First-principles data

crystal	symmetry	system	theory	remark	result	experiment
Hg₂MgF₆	P3̄1m	-	CHGNet 0.3.0 (machine-learned potential)	-	lowest zone-centre optic mode frequency (negative when imaginary) 37.10 1/cm	-
CoCaF₅	Immm	-	PBEsol+DMFT	-	calculated bandgap 3.85 eV	-
C15 Cr₂Zr	Fd3̄m	(111) plane strained biaxially by +3%	r²SCAN	-	lattice constant a 7.156 Å; ρ 7.098 g cm⁻³; avg. NN distance rNN 2.609 Å; smallest first-neighbour distance of zirconium 2.874 Å; distance from zirconium to the furthest atom in its first coordination sphere 3.134 Å; ε⊥ (normal to the (111) plane) -3.477 %	unstrained Cr2Zr (phase not stated): density = 6.8 g/cm³; unstrained Cr2Zr (C15, Fd-3m): a = 7.207 Å
AlB₂N₂P	P3m1	at a pressure of 6 GPa	ωB97X	-	calculated bandgap 5.49 eV	-
FeScC₂	Amm2	(001) plane strained biaxially by +0.8%	LDA	-	volume 10.0 Å³/atom	-
MnCoPtAl	F-43m	-0.5% biaxial strain in the (110) plane	GGA-PBEsol	-	μ_orb of the most magnetic element 0.028 Bohr magnetons; strain energy per atom 0.803 meV atom⁻¹; average in-plane normal stress (+ tensile, − compressive) -1.925 GPa	-
Ti6Si2BC	C2/m	+2% biaxial strain in the (001) plane	PBEsol+DMFT	-	calculated bandgap 0.00 eV	-
Sr₂Ca₂SbBiSe	I4mm	-	r²SCAN	-	calculated minimum direct energy gap 1.250 eV	-
PdPt₄FeAs	P4/mmm	same cell size and shape as FePt₄PdP	r²SCAN	-	N(E) within ~0.4 eV of EF 0.362 states/eV per atom; largest single-site spin moment (m_max) 3.584 Bohr magnetons	-
CrNb₃C₃	R3m	+1.5% equibiaxial strain in (0001), other strain components zero	r2SCAN-L	-	N(E) within ~0.2 eV of EF 0.349 states/eV per atom	-
Pd₈NbTi	P4/m	at a pressure of 2 GPa	r²SCAN	-	calculated bandgap 0.00 eV	-
wurtzite manganese selenide	-	-	TPSSh	not the ground state	calculated bandgap 1.40 eV	MnSe (P63mc): band gap = 3.5 eV (nanostructure, optical gap)